Simulation summary

At the CAM-B3LYP level, Cs2Hg6S7 (P42nm) (on the r2SCAN+rVV10 structure) shows a computed Eg (direct) of 4.01 eV. As measured, it has a band gap of 1.63 eV (single crystal, direct, undoped). According to BLYP, alpha-SnO (P4/nmm) (remark: it relaxed far from the starting structure) has a mean atomic volume of 46.8 Å^3/atom. As measured, it has a volume of 18.13 Å³/atom (296 K, diffraction). According to PBE+D3, ZrSiS (P4/nmm) has a formation energy of -1.36 eV per atom. According to r²SCAN+D3, Bi7O5F11 (C2) has a computed Eg (direct) of 4.56 eV. As measured, it has a band gap of 4.05 eV (UV-vis diffuse reflectance). According to optB88-vdW, MoF5 (C2/m) has a lattice constant a of 9.493 Å, a length of lattice vector b of 14.250 Å, a c-axis length of 5.043 Å and a unit cell parameter beta of 97.76 °. In the lab, it shows a = 9.472, b = 14.12, c = 5.086 Å (single crystal, 100 K, single-crystal XRD, on the paper's own axes). According to G₀W₀@PBE, SmBiW2O9 (Pnma) (geometry: r2SCAN) (remark: 4f levels left out) has a computed E_gap of 4.56 eV. At the HSE06 level, wolframite-type MgWO4 (P2/c) (geometry: r2SCAN) shows a computed E_gap of 4.87 eV. Experiment gives it a band gap of 4.06 eV (wolframite, monoclinic). At the B3LYP level, thortveitite-type Mn2P2O7 shows a mean atomic volume of 11.8 Å^3/atom. As measured, Mn2P2O7 (C2/m) has a volume of 11.45 Å³/atom (diffraction). According to LAK, spinel Ag2WO4 (geometry: r2SCAN) has a computed Eg (direct) of 2.29 eV. In experiments on it, the band gap is 3.21 eV (powder, diffuse reflectance). At the BLYP level, calcite-type FeBO3 shows a highest zone-center phonon frequency with LO-TO splitting of 1220 cm^-1. At the LAK level, CsCl-type CsAu (geometry: r2SCAN) shows a computed Eg (direct) of 2.04 eV. According to BLYP, scheelite HfGeO4 has a computed E_gap of 3.93 eV.